{"compound": "ordered Sn0.25Ge0.75O2", "space_group": "Immm, No. 71", "method": "PBE", "volume [Å³ per atom]": 10.5}
{"compound": "LiSnP", "space_group": "P4/nmm", "method": "PBEsol", "density of states within about 0.2 eV of the Fermi level [states/eV per atom]": 0.423}
{"compound": "ordered Mg0.5Zn0.5O", "space_group": "P3m1, No. 156", "method": "PBEsol", "lattice constant a [Å]": 3.267, "lattice constant c [Å]": 5.130, "density [g/cm³]": 4.261, "mean distance to the nearest neighbour [Å]": 1.973}
{"compound": "beta-cristobalite-type GeO2", "space_group": "I-42d, No. 122", "method": "PBEsol", "remark": "doubtful", "mean distance to the nearest neighbour [Å]": 1.754, "lattice constant a [Å]": 5.078, "mean distance from the Ge site to its 4 nearest neighbours [Å]": 1.754}
{"compound": "delafossite CuAlO2", "space_group": "R-3m", "method": "TPSS", "electron effective mass [electron masses]": 0.68}
{"compound": "C1 Hf1 N1 Ti1", "space_group": "P4/mmm, No. 123", "method": "r2SCAN", "phonon-limited resistivity at 300 K [μΩ cm]": 16.0}
{"compound": "C2 Ca1", "space_group": "I4/mmm, No. 139", "system": "+0.8% isotropic strain within the (100) plane", "method": "r2SCAN", "lowest optical phonon at the zone centre (negative if imaginary) [cm⁻¹]": 233.4}
{"compound": "H1 I1 Na2", "space_group": "P4/mmm, No. 123", "method": "PBE", "calculated band gap [eV]": 2.74}
{"compound": "omega-phase Ti", "system": "-1.5% isotropic strain within the (0001) plane", "method": "PET-OMat-S (machine-learned potential)", "volume [Å³ per atom]": 16.7, "observed": "unstrained Ti (P63/mmc): volume = 17.66 Å³/atom (diffraction)"}
{"compound": "sphalerite-type CdSe", "system": "-1% isotropic strain within the (001) plane", "method": "PBEsol", "hole mass (harmonic mean over directions) [m_e]": 0.129, "shear modulus (Hill average) [GPa]": 15.14, "Young's modulus (Hill average) [GPa]": 41.44, "energy relative to the unstrained cell [meV/atom]": 0.857, "mean in-plane stress, positive in tension [GPa]": -0.457, "observed": "CdSe (F-43m): Young's modulus = 53 GPa (film, on GaSb (211)B substrate, nanoindentation); unstrained CdSe (P63mc): hole mass = 0.6 m_e (density-of-states), shear modulus = 15.29 GPa (polycrystal, 295 K, from pulse-echo speeds of sound)"}
{"compound": "YAl2", "space_group": "Fd-3m", "method": "r2SCAN", "remark": "doubtful", "electron-phonon coupling constant λ": 0.364, "electrons' mean free path at 300 K [nm]": 7.700}
{"compound": "vacancy-ordered double perovskite Cs2PtBr6", "space_group": "Fm-3m", "method": "r2SCAN", "density [g/cm³]": 4.961, "mean distance to the nearest neighbour [Å]": 2.790, "lattice constant a [Å]": 10.80, "mean distance from the Pt site to its 6 nearest neighbours [Å]": 2.495, "observed": "a = 10.67 Å (powder)"}
{"compound": "C2 Si1 Zr1", "space_group": "R3m, No. 160", "method": "HSE06@PBE", "calculated band gap [eV]": 1.78}
{"compound": "IrCuIn2", "space_group": "P4/mmm", "method": "PET-OMAD-S (machine-learned potential)", "lowest optical phonon at the zone centre (negative if imaginary) [cm⁻¹]": 98.41}
{"compound": "antifluorite Li2Se", "space_group": "Fm-3m, No. 225", "system": "+0.5% isotropic strain within the (001) plane", "method": "PBE+SOC", "electron effective mass [electron masses]": 0.46}
{"compound": "niningerite (MgS)", "method": "GW (G0W0 from PBE)", "calculated band gap [eV]": 4.31}
{"compound": "InAlP2", "space_group": "P3m1", "system": "-1.6% biaxial strain in the (0001) plane", "method": "PBE+SOC", "electron effective mass [electron masses]": 0.37}
{"compound": "A15 Nb3Sn", "space_group": "Pm-3n, No. 223", "system": "+0.5% isotropic strain within the (001) plane", "method": "r2SCAN", "density of states within about 0.2 eV of the Fermi level [states/eV per atom]": 1.264, "energy relative to the unstrained cell [meV/atom]": -1.983, "mean in-plane stress, positive in tension [GPa]": 0.151}
{"compound": "W", "space_group": "Im-3m", "method": "MACE-MPA-0 (machine-learned potential)", "volume [Å³ per atom]": 16.0, "observed": "volume = 15.85 Å³/atom (298 K, diffraction)"}
{"compound": "ordered Sc0.5Ga0.5N", "space_group": "P3m1, No. 156", "system": "+1% isotropic strain within the (0001) plane", "method": "r2SCAN", "volume [Å³ per atom]": 13.1}
{"compound": "Ca3 Ga3 Ge2 H3 Sn1", "space_group": "R3, No. 146", "method": "HSE06@PBE", "calculated band gap [eV]": 0.89}
{"compound": "Mg2 Si1", "space_group": "Fm-3m, No. 225", "system": "-1.5% isotropic strain within the (001) plane", "method": "LDA", "energy relative to the unstrained cell [meV/atom]": 4.531, "mean in-plane stress, positive in tension [GPa]": -2.211}
{"compound": "C1 Mg1 N2", "space_group": "R-3m, No. 166", "method": "PBEsol", "remark": "without LO-TO splitting", "highest zone-center phonon [cm⁻¹]": 2145}
{"compound": "rock-salt LaSb", "space_group": "Fm-3m", "method": "PET-OMAD-S (machine-learned potential)", "remark": "without LO-TO splitting", "highest zone-center phonon [cm⁻¹]": 108}
{"compound": "Nb3ZrN4", "space_group": "P-6m2", "system": "on the lattice of Hf3ZrN4", "method": "optB88-vdW", "density of states within about 0.2 eV of the Fermi level [states/eV per atom]": 0.352}
{"compound": "C3 Ti2 Zr1", "space_group": "P-3m1, No. 164", "method": "r2SCAN", "formation energy [eV per atom]": -1.00}
{"compound": "ordered Ge0.25Si0.75", "space_group": "P3m1, No. 156", "system": "-3% biaxial strain parallel to (0001), zero out-of-plane strain", "method": "GFN1-xTB (tight binding)", "energy relative to the unstrained cell [meV/atom]": 27.94, "mean in-plane stress, positive in tension [GPa]": -7.102}
{"compound": "hcp Mg", "space_group": "P63/mmc", "system": "at 2 GPa", "method": "WC", "remark": "doubtful", "density of states within about 0.2 eV of the Fermi level [states/eV per atom]": 0.359}
{"compound": "wurtzite ZnS", "space_group": "P63mc", "method": "mBJ", "electron effective mass [electron masses]": 0.27, "observed": "electron mass = 0.28 m_e (experimental value quoted from Madelung's 1992 compilation)"}
{"compound": "Ag3 Au1 Mg4", "space_group": "Im-3m, No. 229", "method": "EAM (force field)", "highest zone-centre vibration of the computed cell [cm⁻¹]": 268.9, "energy of mixing from MgAg and MgAu in the Pm-3m structure [meV/atom]": 3.042}
{"compound": "rock-salt ZrN", "space_group": "Fm-3m, No. 225", "method": "PET-OMAD-S (machine-learned potential)", "volume [Å³ per atom]": 11.8, "observed": "volume = 11.99 Å³/atom (diffraction)"}
{"compound": "ordered Sc0.5In0.5N", "space_group": "P3m1, No. 156", "method": "PBEsol", "calculated band gap [eV]": 1.44}